First-principles data

Q: What does PBEsol+D3(BJ) give for the (110) surface of zinc-blende GaAs (space group F-43m) (12.1 Å film)?
A: The calculated E$_g$ (direct) is 1.069 eV.
When bulk GaAs (F-43m) is measured, the band gap is 1.4 eV (300 K).

Q: What does PBE give for a neutral N vacancy defect (VN) (site 2 of 6) in InGa$_2$Al$_3$N$_6$ (indium gallium aluminum nitride) (space group No. 8) (periodic cell with 36 atoms)?
A: The total spin magnetic moment of the cell is 1 Bohr magnetons and the largest local magnetic moment (spin contribution) is 0.171 Bohr magnetons.

Task: estimate the SevenNet-0 (machine-learned potential) result for Ni$_2$GeSi (space group No. 11).
Answer: minimum optical phonon frequency ω$_{min}$ at the Γ point (imaginary modes negative) 90.40 cm⁻¹

Task: estimate the PBEsol result for Hf$_2$Zr$_3$N$_5$ (hafnium zirconium nitride) (space group No. 12) (remark: without LO-TO splitting).
Answer: maximum zone-center phonon frequency (no LO-TO splitting) 522 cm⁻¹

Q: What does AM05 give for a neutral In-on-Ga antisite in InGaS3 (space group R32) (30-atom cell, from the pure elements) (remark: doubtful: it includes the strain energy of another functional's geometry)?
A: The ΔE$_f$ is 0.0 eV.

Q: What does PBEsol give for the (11-20) surface of Mg2CdZn2S5 (space group R3m) (5.9 Å film)?
A: The calculated E$_{gap}$ is 2.6 eV.

Q: What does LDA give for germanium disulfide (0001) (space group No. 154) (d$_{slab}$ = 9.2 Å)?
A: The electron affinity is 5.4 eV.

Task: estimate the MS2 result for Al substituting for Si (AlSi) (site 1 of 2) in magnesium metasilicate (space group No. 44) (16.7% Al doping) (remark: doubtful).
Answer: total spin magnetic moment of the cell 1 Bohr magnetons

Q: What does r2SCAN give for Sc2O3 (space group C2/m)?
A: The cell length a is 11.82 Å, the unit-cell parameter b is 3.152 Å, the c lattice constant is 6.757 Å, the ρ$_{calc}$ is 3.808 g/cm^3, the average nearest-neighbor distance is 2.032 Å and the β (conventional cell) is 107.2 deg.
In experiments on Sc2O3 (Ia-3), the density is 3.864 g/cm³ (powder, given as specific gravity).

Q: What does optB88-vdW give for C substituting for N (CN) (next to 2 Hf, 1 Ti and 3 Zr) in HfZr$_2$TiN$_4$ (hafnium zirconium titanium nitride) (space group No. 10) (1-in-16 replacement)?
A: The N(E) within ~0.4 eV of E$_F$ is 0.349 states/eV per atom.

Q: What does PBEsol give for Fe substituting for Rh (FeRh) (site 2 of 3) in intermetallic Ru$_7$Rh$_3$ (space group No. 156) (16.7% Fe doping)?
A: The N(E) within ~0.4 eV of E$_F$ is 0.979 states/eV per atom and the DOS spin polarization near E$_F$ is 0.10 %.

Task: estimate the HSE06@PBE result for Cd substituting for Zn (CdZn) in IGZO (space group No. 160) (1-in-7 replacement).
Answer: calculated widest band gap in the vicinity of the Fermi level 2.668 eV and calculated energy separation between the highest filled and lowest empty states 2.668 eV
In the lab, undoped InGaZnO4 (R-3m) shows a band gap of 3.27 eV (powder, optical gap).

Task: estimate the PET-MAD-S 1.6 (machine-learned potential) result for the (10$\bar{1}$0) facet of PbCdS$_2$ (lead cadmium sulfide) (space group No. 166) (d$_{slab}$ = 5.8 Å).
Answer: E$_{surf}$ 0.5 J m⁻²

Q: What does PBEsol give for InGaCuO$_4$ (indium gallium copper oxide) (space group No. 160)?
A: The largest local magnetic moment (spin contribution) is 0.619 Bohr magnetons.

Q: What does r2SCAN give for intermetallic Pd$_2$AuCu$_3$Sn$_6$ (space group No. 146)?
A: The N(E) within ~0.4 eV of E$_F$ is 0.328 states/eV per atom.

Q: What does MACE-MPA-0 (machine-learned potential) give for the (11$\bar{2}$0) facet of LaTiTaO$_6$ (lanthanum titanium tantalum oxide) (space group No. 149) (d$_{slab}$ = 5.3 Å)?
A: The E$_{surf}$ is 0.8 J m⁻².

Task: estimate the PET-MAD-S 1.6 (machine-learned potential) result for B2 WMo.
Answer: formation energy from the elements 0.0 eV atom⁻¹

Task: estimate the PET-OMat-S (machine-learned potential) result for TiTaRu2 (space group P4/mmm).
Answer: stiffness matrix element C44 82.10 GPa, ν$_{VRH}$ 0.352, longitudinal acoustic velocity (polycrystalline average) 5.255 km s⁻¹, aggregate shear-wave velocity V$_S$ 2.508 km s⁻¹ and Debye characteristic temperature from elastic data 338.6 K

Task: estimate the PBEsol result for Cd$_2$ZnSeTe$_2$ (010) (space group No. 44) (d$_{slab}$ = 8.8 Å).
Answer: electron affinity 4.1 eV

Q: What does MACE-MPA-0+D3(BJ) (machine-learned potential) give for RbZnCl$_3$ (rubidium zinc chloride) (space group No. 194)?
A: The compression modulus is 21 GPa.

Q: What does LDA give for the (11-20) surface of GaAl2P3 (space group P3m1) (3.8 Å film)?
A: The electron affinity is 4.0 eV.

Task: estimate the HSE06 result for an isolated sheet of ScGe$_2$SbSe$_5$ (space group No. 156) (layer count 1).
Answer: calculated E$_{gap}$ 1.0 eV

Task: estimate the PBEsol result for a (0001)-cut slab of tantalum digermanide (t ≈ 9 Å, outermost Ge atoms replaced with Si).
Answer: N(E) within ~0.2 eV of E$_F$ 0.775 states/eV per atom

Q: What does PET-OMat-S (machine-learned potential) give for Ca2Br3Cl (space group Pm)?
A: The ω$_{max}$(Γ) of the simulation cell is 210.2 cm⁻¹.